{"compound": "(110)-oriented cubic CsLiSeO4 surface", "space_group": "F-43m", "system": "11.5 Å thick film", "method": "r2SCAN+rVV10", "computed electronic band gap [eV]": 4.64}
{"compound": "(100)-oriented orthorhombic sodium platinum selenide Na2PtSe2 surface", "space_group": "Cmc2_1", "system": "3.7 Å thick film", "method": "HISS", "computed electronic band gap [eV]": 2.08}
{"compound": "orthorhombic LaAu2 intermetallic", "space_group": "Imma", "system": "(110) facet, 3.9 Å thick film", "method": "HSE06", "computed electronic band gap [eV]": 0.00}
{"compound": "hexagonal Hf3IrAu2Al3 intermetallic", "space_group": "P-62m", "system": "(10-10) facet, 5.8 Å thick film", "method": "HSE06", "computed electronic band gap [eV]": 0.00}
{"compound": "(110)-oriented tetragonal vanadium tin oxide VSnO4 surface", "space_group": "I4_1md", "system": "9.2 Å thick film", "method": "GAM", "computed electronic band gap [eV]": 0.00}
{"compound": "(100)-oriented monoclinic Ta4CS5 surface", "space_group": "C2/m", "system": "21.9 Å thick film", "method": "MS1", "computed electronic band gap [eV]": 0.00}
{"compound": "Ba3MgAg2", "space_group": "P4/mmm", "system": "(110) surface, 11.4 Å film", "method": "HISS", "computed electronic band gap [eV]": 0.00}
{"compound": "monoclinic WMoSe2Te2", "space_group": "Cm", "system": "sheet, 2 layers thick", "method": "HSE06+D3", "computed electronic band gap [eV]": 1.54}
{"compound": "In3Ga2As2Sb3", "space_group": "I-4m2", "system": "(100) surface, 8.7 Å film", "method": "HISS", "computed electronic band gap [eV]": 1.09}
{"compound": "(110)-oriented fluorite-type PtSn2 surface", "system": "6.8 Å thick film", "method": "vdW-DF3-opt1", "computed electronic band gap [eV]": 0.00}
{"compound": "monoclinic V5Ru2 intermetallic", "space_group": "C2/m", "system": "(100) facet, 9.3 Å thick film", "method": "r²SCAN", "computed electronic band gap [eV]": 0.00}
{"compound": "tetragonal CrMnAl2 intermetallic", "space_group": "P4mm", "system": "(110) facet, 6.1 Å thick film", "method": "HSE06", "computed electronic band gap [eV]": 0.00}
{"compound": "RuCo2Ni2", "space_group": "C2/m", "method": "HSE06", "computed electronic band gap [eV]": 0.00}
{"compound": "Ti3Se2", "space_group": "I4/mmm", "system": "sheet, 2 layers", "method": "HSE06+D3(BJ)", "computed electronic band gap [eV]": 0.00}
{"compound": "(001)-oriented orthorhombic lithium calcium antimonide LiCaSb surface", "space_group": "Pnma", "system": "8.2 Å thick film", "method": "HSE12", "computed electronic band gap [eV]": 1.52}
{"compound": "(11-20)-oriented rhombohedral ordered Cd0.5Zn0.5Se surface", "space_group": "R3m", "system": "6.2 Å thick film", "measured": "bulk Cd0.5Zn0.5Se (alloy, F-43m): band gap = 2.1 eV (experimental value quoted from Adachi's 2009 compilation)", "method": "HSE06", "computed electronic band gap [eV]": 2.58}
{"compound": "monoclinic NbW2S4Te2", "space_group": "Cm", "method": "HSEsol", "computed electronic band gap [eV]": 0.00}
{"compound": "(100)-oriented tetragonal CaBiO2I surface", "space_group": "I4mm", "system": "4.0 Å thick film", "method": "TASK", "computed electronic band gap [eV]": 3.69}
{"compound": "tetragonal Ba5AgZn4 intermetallic", "space_group": "P4/mmm", "system": "(110) facet, 5.7 Å thick film", "method": "HISS", "computed electronic band gap [eV]": 0.00}
{"compound": "monoclinic Ca4IrCu intermetallic", "space_group": "C2/c", "system": "(001) facet, 10.6 Å thick film", "method": "GGA-PBEsol", "computed electronic band gap [eV]": 0.00}
{"compound": "tetragonal La2AgSn2 intermetallic", "space_group": "P4/mbm", "system": "(100) facet, 11.4 Å thick film", "method": "HSE06", "computed electronic band gap [eV]": 0.00}
{"compound": "(010)-oriented orthorhombic cobalt nickel arsenide CoNiAs surface", "space_group": "Pnma", "system": "7.0 Å thick film", "method": "HSE06", "computed electronic band gap [eV]": 0.00}
{"compound": "tetragonal Ta2MoMn intermetallic", "space_group": "P4/mmm", "system": "(110) facet, 8.8 Å thick film", "method": "HSE06", "computed electronic band gap [eV]": 0.00}
{"compound": "tetragonal LiBS2", "space_group": "I-42d", "method": "RS-DDH", "computed electronic band gap [eV]": 3.73}